Computed values

According to mBEEF, monoclinic RhRu5 (C2/m, monoclinic) ((001)-plane biaxial strain: +2.4%) has a theoretical band gap of 0.00 eV. At the DFT (r2SCAN) level, tetragonal CuMn4Ti5 (P4/mmm, tetragonal) shows a volume of 13.3 Å³ per atom. According to HSE12, tetragonal AlHgY2 (P4/mmm, tetragonal) has a density of states within about 0.2 eV of the Fermi level of 0.285 states/eV per atom and a mean Fermi velocity of 7.117 10⁵ m/s. According to TPSS, cubic La2CaO4 (Fd-3m, cubic) (remark: doubtful: it includes the strain energy of another functional's geometry) has a formation energy of -3.21 eV per atom. According to MACE-MPA-0+D3(BJ) (machine-learned potential), monoclinic AlAsSe (P2_1/m, monoclinic) has a shear modulus (Hill average) of 15.25 GPa, a Young's modulus (Hill average) of 38.31 GPa and a Poisson's ratio (Hill average) of 0.256. At the DFT (PBEsol) level, trigonal Fe3SrBa2O9 (P-3m1, trigonal) (shear strain of +2.25% between the [11-20] and [1-100] directions) shows a magnetic moment of 0.70 μB per atom. At the rVV10 level, tetragonal CSe2 (P4_2/mnm, tetragonal) (P42/mnm before relaxation) shows a theoretical band gap of 1.92 eV. At the DFT (r2SCAN) level, monoclinic In2Sc2P3F3 (C2, monoclinic) (-3% uniaxial deformation along [010]) shows a volume of 20.3 Å³ per atom. According to hybrid DFT (HSE06), trigonal ordered CdBe2Se1.5Te1.5 (P3m1, trigonal) has a volume of 23.5 Å³ per atom. At the DFT (r2SCAN) level, tetragonal In3AuHf4 (I4/mmm, tetragonal) shows a volume of 20.6 Å³ per atom. According to DFT (r2SCAN), monoclinic W2SrO6 (C2/m, monoclinic) has a median energy of the optical transitions of 6.393 eV. According to DFT (PBEsol), Hf2N (I41/amd) has a volume of 15.2 Å³ per atom. At the DFT (PBEsol) level, Mn2SbBi (R-3m) shows a lowest optical phonon at the zone centre (negative if imaginary) of 90.79 cm⁻¹. According to PET-OMat-S (machine-learned potential), monoclinic CoMg5S6 (C2/m, monoclinic) (remark: without LO-TO splitting) has a highest zone-center phonon of 321 cm⁻¹. According to SevenNet-l3i5 (machine-learned potential), tetragonal ZnCo2W (P4/mmm, tetragonal) ((001)-plane biaxial strain: -0.8%) (remark: doubtful: it relaxed to a cell whose proportions differ from the given one's by over 8%) has an energy relative to the unstrained cell of 1.969 meV/atom and a mean in-plane stress, positive in tension of -3.224 GPa. At the mBEEF level, L12 FePt3 (Pm-3m) (-0.8% uniaxial strain along [111]) (remark: not the ground state) shows a volume of 14.1 Å³ per atom. Experiment gives unstrained FePt3 (Pm-3m) a volume of 14.42 Å³/atom (diffraction).